Simulation summary

- CdI2-type MgBr2 [P-3m1]: PBE+D2 theoretical lowest direct bandgap 4.372 eV [experiment: band gap 8.2 eV]
- NaBiS2 [R-3m]: HSE06@PBE theoretical lowest direct bandgap 2.253 eV [experiment: NaBiS2 (alloy, Fm-3m): band gap 1.4 eV (nanostructure, optical absorption)]
- ordered Mg0.5Zn0.5Te [P3m1, trigonal], (11-20) surface, thickness t = 8.9 Å: HSE06@PBE theoretical lowest direct bandgap 2.974 eV
- α-cristobalite-like CO2 [P41212], (001) surface, 16.9 Å film: PBE theoretical lowest direct bandgap 5.772 eV
- ordered Sn0.5Si0.5O2 [Cmmm, orthorhombic]: GLLB-SC theoretical lowest direct bandgap 4.588 eV
- AlIn5As6 [Cm, monoclinic], (010) surface, thickness t = 6.4 Å: PBEsol theoretical lowest direct bandgap 0.733 eV
- zinc-blende CuCl, (110) surface, thickness t = 9.4 Å: HSE06 theoretical lowest direct bandgap 2.715 eV [experiment: bulk CuCl (zincblende, F-43m): band gap 3.4 eV]
- GeSb2Se2Te2 [R3m, rhombohedral], nanosheet, thickness 1 layer: LAK theoretical lowest direct bandgap 1.045 eV
- Li2BiNbO6 [R-3, rhombohedral], (11-20) surface, thickness t = 10.5 Å: r2SCAN theoretical lowest direct bandgap 1.518 eV
- GeSc2SeTe3 [Imm2, orthorhombic]: PBE theoretical lowest direct bandgap 0.246 eV
- w-BN [P63mc], (10-10) surface, 19.9 Å film: HSE06@PBE theoretical lowest direct bandgap 6.229 eV [experiment: BN (hexagonal layered, P63/mmc): smallest direct gap 6.36 eV (film, 300 K, photocurrent excitation spectroscopy)]
- diamond-cubic Ge [Fd-3m], (001) surface, 10.0 Å film, hydrogen-capped: PBEsol theoretical lowest direct bandgap 1.094 eV
- zinc-blende GaN, (110) surface, thickness t = 15.9 Å: HSE06@PBE theoretical lowest direct bandgap 2.815 eV [experiment: bulk GaN (zincblende, F-43m): band gap 3.3 eV (0 K, direct)]
- SiGe [Pmna], (100) surface, 6.0 Å film, hydrogen-capped: HSE06@PBE theoretical lowest direct bandgap 2.053 eV
- 1T-PtSSe, nanosheet, thickness 1 layer: PBE+D3(BJ) theoretical lowest direct bandgap 1.640 eV
- YScInN3 [Imm2, orthorhombic], (010) surface, thickness t = 4.7 Å: HSE06 theoretical lowest direct bandgap 2.495 eV